We ran r2SCAN on monoclinic RuGa$_5$O$_4$ [C2/m, monoclinic] and found that its volume is 12.1 Å³ per atom.
We ran r2SCAN on rhombohedral MgTiB$_2$O$_6$ [R$\bar{3}$, rhombohedral] and found that its volume is 9.1 Å³ per atom.
When monoclinic Ge$_2$ON$_2$ [C2/m, monoclinic] is calculated with r2SCANh, the volume is 10.1 Å³ per atom. Experiment gives Ge2ON2 (Cmc21) a volume of 13.68 Å³/atom (diffraction).
When tetragonal ZnPd$_2$Ni [P4/mmm, tetragonal] is calculated with r2SCAN, the volume is 13.4 Å³ per atom.